First-principles data

Crystal; Space group; Functional; Average volume per atom [Å3/atom]; expt.
Pd6Sn2As; P-62m; r2SCAN meta-GGA; 16.5; -
Mg₂ScNbO₆; R3; r2SCAN meta-GGA; 11.0; -
C₂₂H₂₂I₈N₄S₄; P1̄; r2SCAN+rVV10; 15.2; -
Ca(NH₃)(H₅BN)₂; P2₁/c; r2SCAN+rVV10; 8.2; volume 8.99 Å³/atom (298 K, diffraction)
CsKZnSn; P2₁/m; r2SCAN meta-GGA; 39.2; -
CsNiThSe₃; P1̄; r2SCAN+rVV10; 31.2; -
Rh7Ga3; C2/m; r2SCAN meta-GGA; 13.8; -
FeGa(BO₃)₂; R3̄; r2SCAN+U; 8.8; -